monoclinic FePt₃ in C2/m by SevenNet-0 (machine-learned potential) => E_f -0.09 eV atom⁻¹; vs observed: FePt3 (Pm-3m): formation enthalpy -82.6 kJ/mol, or -0.214 eV per atom (give or take 0.024)
orthorhombic InNi₂Sn in Pmm2 by DFT (PBE) => E_f -0.21 eV atom⁻¹
trigonal CHfNTa in P3m1 by DFT (r2SCAN) (remark: doubtful: it includes the strain energy of another functional's geometry) => E_f -0.88 eV atom⁻¹
NiAs-type CrTe by DFT (LDA) (remark: doubtful: it includes the strain energy of another functional's geometry) => E_f 0.29 eV atom⁻¹
orthorhombic Al₂Sn in Pnnm by DFT (PBEsol) (remark: doubtful: it includes the strain energy of another functional's geometry) => E_f 0.31 eV atom⁻¹
S₃Se₄Sn₄Te, isolated sheet by PET-MAD-S 1.6 (machine-learned potential) => E_f -0.39 eV atom⁻¹
cubic MoSTe in F4̄3m by PET-MAD-S 1.6 (machine-learned potential) => E_f -0.65 eV atom⁻¹
monoclinic Hf₃N₄Zr in C2/c by PET-OMAD-S (machine-learned potential) => E_f -1.95 eV atom⁻¹
rhombohedral Cd₂Mg₃S₃Se₂ in R3m by DFT (LDA) => E_f -1.03 eV atom⁻¹
orthorhombic CuMgO₂ in Amm2 by r2SCAN+rVV10 (remark: doubtful: it includes the strain energy of another functional's geometry) => E_f -1.80 eV atom⁻¹
rhombohedral ErNbO₂ in R3̄m by DFT (PBEsol) => E_f -2.32 eV atom⁻¹
AlB3P4 in Amm2 by MACE-MPA-0 (machine-learned potential) (remark: doubtful: it includes the strain energy of another functional's geometry) => E_f 0.19 eV atom⁻¹
TiW2AlCo8 in P3m1 by SevenNet-l3i5 (machine-learned potential) => E_f -0.20 eV atom⁻¹
TaV4Si3 in I4/mcm by rVV10 (remark: doubtful: it includes the strain energy of another functional's geometry) => E_f -0.39 eV atom⁻¹
hexagonal GaHgTe₂ in P6̄m2 by PET-OMat-S (machine-learned potential) (remark: doubtful: it includes the strain energy of another functional's geometry) => E_f -0.10 eV atom⁻¹
hexagonal Cu₂InSb in P6̄m2 by SevenNet-0 (machine-learned potential) => E_f -0.01 eV atom⁻¹